Computed values

r2SCAN+U+rVV10 gives LiMnO(AsO4) in P-1 a net magnetic moment μ of 0.0 μB/atom. r2SCANh predicts that cubic Cu3VTe4 in P-43m has a calculated band gap of 1.2 eV. DFT-r2SCAN gives CuGeAsTe in Pmn21 a calculated band gap of 0.0 eV. DFT-r2SCAN gives the trigonal GdAl2Si2(10-11) surface in P-3m1 a surface energy per unit area of 0.8 J/m^2. DFT-r2SCAN gives tetragonal BeZnSi2P4 in I-4 a band gap temperature coefficient near 300 K at fixed lattice (r2SCAN phonons) of -0.286 meV/K. r2SCAN+rVV10 gives orthorhombic TaSbO4 in Pbcn a calculated band gap of 2.5 eV. As measured, TaSbO4 (Pna21) has a band gap of 3.7 eV (powder, diffuse reflectance). DD-r2SCANH with spin-orbit coupling predicts that monoclinic Ag2Ga2Te3S in C2 has a calculated band gap of 1.4 eV. DFT-r2SCAN predicts that rhombohedral Zr6AlO in R-3 has a ρ_calc of 6.18 g cm⁻³, a formation energy with respect to competing phases of 89 meV atom⁻¹, an atomization energy per atom of 5.90 eV atom⁻¹ and a DOS at the Fermi level of 0.87 per eV per atom. DFT-HSE06 predicts that monoclinic ZnBeGe2N4 in Pc has a calculated lowest direct bandgap of 4.02 eV. DFT-r2SCAN gives cubic BaF2 in Fm-3m (spin-restricted) a calculated lowest direct bandgap of 7.50 eV. In the lab, BaF2 (Fm-3m) shows a smallest direct gap of 11.0 eV (far-UV reflectance). DFT-r2SCAN predicts that the orthorhombic Mg2Rh3Zn(131) surface in Cmmm has a WF of 4.4 eV. DFT-r2SCAN predicts that tetragonal LaPdIn5 in P4/mmm has a K_0 of 66 GPa.